{"compound": "Pb4SnSe4Te", "space_group": "R3m", "system": "-2.25% biaxial strain in the (0001) plane", "method": "LDA", "energy relative to the unstrained cell [meV/atom]": 7.112, "mean in-plane stress, positive in tension [GPa]": -1.811}
{"compound": "Sc2GaN3 (scandium gallium nitride)", "space_group": "I4/mmm", "method": "WC", "volume [Å³ per atom]": 11}
{"compound": "GeO6Si2", "space_group": "C2", "system": "-0.75% [100] uniaxial strain", "method": "PBE0@PBE", "computed band gap [eV]": 7.3}
{"compound": "B2NP", "space_group": "R3m", "method": "RPBE", "remark": "without LO-TO splitting", "highest zone-center phonon [cm⁻¹]": 964}
{"compound": "Bi5In6Sb", "space_group": "Pmm2", "system": "+2% (001) biaxial strain", "method": "PBE", "longest distance from In to its first shell of neighbours [Å]": 3.916, "strain normal to the (001) plane [%]": -2.444}
{"compound": "SnGe4Te5", "space_group": "Cm", "system": "+2.4% biaxial strain in the (001) plane", "method": "GLLB-SC", "computed band gap [eV]": 0.9}
{"compound": "2H-germanium", "method": "r2SCAN", "remark": "doubtful: the gap is so narrow that the bands may be crossed or inverted", "computed smallest direct gap [eV]": 0.080}
{"compound": "HfZrGe2O8", "space_group": "I-4", "system": "-1.5% uniaxial strain along [110], other dimensions held", "method": "MACE-MPA-0 (machine-learned potential)", "energy relative to the unstrained cell [meV/atom]": 2.940, "uniaxial stress, positive in tension [GPa]": -5.817}
{"compound": "chalcopyrite cadmium silicon diarsenide", "system": "+3% (001) biaxial strain", "method": "PET-OMat-S+D3(BJ) (machine-learned potential)", "volume [Å³ per atom]": 24}
{"compound": "MgIrAs2 (magnesium iridium arsenide)", "space_group": "R3m", "method": "PBE", "volume [Å³ per atom]": 24}
{"compound": "tetragonal NbRu", "method": "PBE", "remark": "without LO-TO splitting", "highest zone-center phonon [cm⁻¹]": 146}
{"compound": "ordered W0.5Mo0.5Te2", "space_group": "P-6m2", "method": "r²SCAN+rVV10", "shear modulus (Hill average) [GPa]": 31.05, "Young's modulus (Hill average) [GPa]": 73.99, "elastic constant C11 [GPa]": 134.0, "elastic constant C12 [GPa]": 29.95, "elastic constant C13 [GPa]": 11.28}
{"compound": "WMo2CoB3 (tungsten molybdenum cobalt boride)", "space_group": "Cmcm", "method": "PBE", "lattice constant a [Å]": 3.173, "lattice constant b [Å]": 8.463, "lattice constant c [Å]": 10.77}
{"compound": "SnSi", "space_group": "Pmma", "system": "-3% biaxial strain in the (010) plane, other dimensions held", "method": "PBEsol", "mean distance to the nearest neighbour [Å]": 2.499, "shortest distance from Si to its first shell of neighbours [Å]": 2.382, "longest distance from Si to its first shell of neighbours [Å]": 2.536}
{"compound": "Mg4Bi2Se (magnesium bismuth selenide)", "space_group": "P4/mmm", "method": "PET-OMat-S (machine-learned potential)", "remark": "without LO-TO splitting", "highest zone-center phonon [cm⁻¹]": 268}
{"compound": "YAgTe2 (yttrium silver telluride)", "space_group": "P-42_1m", "system": "-1% [110] uniaxial strain", "method": "PBEsol", "remark": "doubtful", "mean electronic relative permittivity": 12.20, "long-wavelength refractive index (mean over directions)": 3.493}
{"compound": "ordered CoGe0.4Si0.6", "space_group": "C2/m", "system": "+1.5% biaxial strain parallel to (001), zero out-of-plane strain", "method": "MACE-MPA-0 (machine-learned potential)", "energy relative to the unstrained cell [meV/atom]": 4.827, "mean in-plane stress, positive in tension [GPa]": 4.240}
{"compound": "magnesium titanium trioxide", "space_group": "P4mm", "method": "r²SCAN+D3(BJ)-ATM", "computed smallest direct gap [eV]": 3.707, "expt.": "MgTiO3 (R-3): band gap = 3.7 eV (298 K)"}
{"compound": "TaPtSe4 (tantalum platinum selenide)", "space_group": "P2/m", "method": "r2SCAN", "computed band gap [eV]": 0.0}
{"compound": "MnAl2Te4", "space_group": "I-42m", "system": "+5.4% shear strain between [001] and [100]", "method": "PBE+U", "magnetic moment [μB per atom]": 0.0}
{"compound": "willemite-II trisilicon tetranitride", "system": "+0.5% (111) biaxial strain", "method": "PBE", "remark": "doubtful", "hole mass (harmonic mean over directions) [m_e]": 1.329}
{"compound": "GeTe", "space_group": "Pnma", "method": "r2SCAN", "computed band gap [eV]": 0.7, "expt.": "GeTe (R3m): optical gap = 0.5 eV"}
{"compound": "c-hafnium(IV) oxide", "method": "PBE", "shear modulus (Hill average) [GPa]": 113.0, "Young's modulus (Hill average) [GPa]": 295.0, "energy relative to the P21/c structure [meV/atom]": 89.82, "Poisson's ratio (Hill average)": 0.305, "longitudinal speed of sound in a polycrystal [km/s]": 6.132, "expt.": "HfO2 (P21/c): shear modulus = 109.2 GPa (powder, sonic resonance at room temperature); HfO2 (monoclinic, P21/c): Young's modulus = 240 GPa (298 K); HfO2 (phase not stated): Poisson's ratio = 0.2"}
{"compound": "zirconium orthogermanate", "space_group": "I-4m2", "method": "PBEsol", "computed band gap [eV]": 3.1}